DFT results

Bi2O2Se in I4/mmm (at 5 GPa) was studied in GLLB-SC, where its calculated min. direct gap equals 2.465 eV.
HfAgCuIn in F-43m was studied in DFT (PBEsol), where its C44 equals 67.10 GPa, its ħω_p (directional average) equals 5.294 eV, its orientationally averaged ρλ figure of merit equals 13.05 10⁻¹⁶ Ω m², its Poisson's ratio from the Hill-averaged bulk and shear moduli equals 0.368, its longitudinal wave velocity of the polycrystalline aggregate equals 4.011 km s⁻¹ and its aggregate shear-wave velocity VS equals 1.830 km s⁻¹.
Within r²SCAN+rVV10, NbTaV in Imma is found to have an enthalpy of formation of 0.1 eV/atom.
Pt₃Se₈ in R-3 was studied in DFT (LDA), where its density of electronic states g(E) within roughly 0.4 eV on either side of the Fermi level equals 0.497 states/eV per atom.
Within r²SCAN+D3(BJ), AsSeBr in P6₃mc is found to have an enthalpy of formation of -0.4 eV/atom.
Within hybrid DFT (HSE06), ScInSe2 in Amm2 is found to have a calculated band gap of 0.0 eV.
Within DFT (PBEsol), Ga₄Se₃S₅ in P1 (remark: doubtful) is found to have an average ε∞ of 8.621 and an isotropically averaged refractive index n(λ → ∞) of 2.936.
Within DFT (PBEsol), Cd₂Br₅Cl in C2 is found to have a reciprocal of the direction-averaged inverse hole effective mass of 2.214 m₀, a G_Hill of 1.84 GPa, an E_Hill of 4.67 GPa, a maximum phonon frequency at Γ (simulation cell) of 247.7 cm-1, a CdBr₃–CdCl₃ mixing energy (C2 endmembers as reference) of -14.87 meV per atom and a Poisson's ratio from the Hill-averaged bulk and shear moduli of 0.267.
SiO₂ in P6₃22 (ε = +2.4% along [0001], all other strain components zero) was studied in DFT (r2SCAN) (remark: without LO-TO splitting), where its top zone-centre optical mode equals 1206 cm-1. In the lab, unstrained SiO2 (rutile (stishovite), P42/mnm) shows a highest zone-centre phonon of 967 cm⁻¹ (Raman scattering).
Li3BN2 in P42/mnm (at 10 GPa) was studied in SOGGA, where its calculated min. direct gap equals 3.894 eV.
Within BEEF-vdW, Y2ScInN4 in P4/mmm is found to have an enthalpy of formation of -1.2 eV/atom.
Within DFT (LDA), MgIrSb in F-43m is found to have a mean atomic volume of 20 Å^3/atom.
Sn₂SiGeSe₈ in P-1 was studied in PET-OMat-S+D3(BJ) (machine-learned potential), where its K0 equals 39 GPa.
Rh7Al in Fm-3m was studied in hybrid DFT (HSE06), where its mean atomic volume equals 13 Å^3/atom.
LiZrSe2 in P-3m1 was studied in MACE-MPA-0 (machine-learned potential), where its mean atomic volume equals 20 Å^3/atom.
Ba2CoGa in R3m (on the lattice of Ba2PtGa) was studied in hybrid DFT (HSE06), where its lowest Γ-point phonon frequency excluding acoustic modes (imaginary reported as negative) equals -66.10 cm-1.
Within HSEsol, W₂GaP in P4mm is found to have a calculated band gap of 0.0 eV.
Zr2SnC MAX phase in P63/mmc was studied in optB86b-vdW, where its density of electronic states g(E) within roughly 0.2 eV on either side of the Fermi level equals 0.401 states/eV per atom.
chalcopyrite ZnGeAs₂ (-1% strain applied along the [100] axis) was studied in DFT (r2SCAN), where its mean atomic volume equals 22 Å^3/atom. Experiment gives unstrained ZnGeAs2 (I-42d) a volume of 22.40 Å³/atom (diffraction).
RbLiTeI₆ in P312 was studied in PBEsol+D3 (remark: doubtful: it relaxed to a cell whose proportions differ from the given one's by over 8%), where its mean atomic volume equals 41 Å^3/atom.
Within DFT (r2SCAN), Si₄GeSn₃ in R3m is found to have a density of electronic states g(E) within roughly 0.2 eV on either side of the Fermi level of 0.164 states/eV per atom.
SbNO in Cc (-0.5% biaxial strain in the (001) plane) was studied in MS2, where its mean atomic volume equals 20 Å^3/atom.
Within DFT (LDA), Zn₂Sn₂Bi₃As in C2 (remark: without LO-TO splitting) is found to have a top zone-centre optical mode of 238 cm-1.
LaAlCl₆ in Fm-3m was studied in PET-MAD-S 1.6 (machine-learned potential), where its lowest Γ-point phonon frequency excluding acoustic modes (imaginary reported as negative) equals -59.97 cm-1.
TiV₂C₂ in R-3m was studied in DFT (PBEsol), where its lowest Γ-point phonon frequency excluding acoustic modes (imaginary reported as negative) equals 164.6 cm-1.
Within SevenNet-l3i5 (machine-learned potential), SrMn₂As₂ in I4/mmm (at 0.5 gigapascals) is found to have a mean atomic volume of 19 Å^3/atom.
cubic GaAs was studied in DFT (r2SCAN), where its lattice parameter along the a axis equals 5.668 Å, its ρ equals 5.276 g cm⁻³, its mean NN distance equals 2.454 Å and its average distance d_avg from As to the 4 nearest atoms equals 2.454 Å. As measured, it has a = 5.65 Å (300 K) and a density of 5318 kg/m³, or 5.318 g/cm³ (sphalerite).
Within DFT (PBEsol), Ca₂CdAl₇ in P4mm is found to have a room-temperature resistivity of 22 micro-ohm cm.
Pt₃AuInSn in P3m1 was studied in DFT (PBEsol), where its density of electronic states g(E) within roughly 0.2 eV on either side of the Fermi level equals 0.414 states/eV per atom, its ħω_p (directional average) equals 6.447 eV, its Drude plasma frequency for light polarized in the basal plane equals 6.920 eV, its intraband plasma frequency ωp (E ∥ c) equals 5.379 eV, its orientationally averaged ρλ figure of merit equals 9.936 10⁻¹⁶ Ω m² and its basal-plane ρλ equals 9.044 10⁻¹⁶ Ω m².
PtAuAg₂ in P4mm was studied in DFT (PBEsol), where its ΘD (elastic) equals 218.9 K.
Within PET-OMat-S (machine-learned potential), GaAl₃As₂PSb in Cm is found to have an enthalpy of formation of -0.4 eV/atom.
Mg₂Sc₂MoWO₈ in C2/m (+1.5% strain applied along the [010] axis) was studied in PET-OMat-S (machine-learned potential) (remark: not the ground state; doubtful: it relaxed to a cell whose proportions differ from the given one's by over 8%), where its mean atomic volume equals 13 Å^3/atom.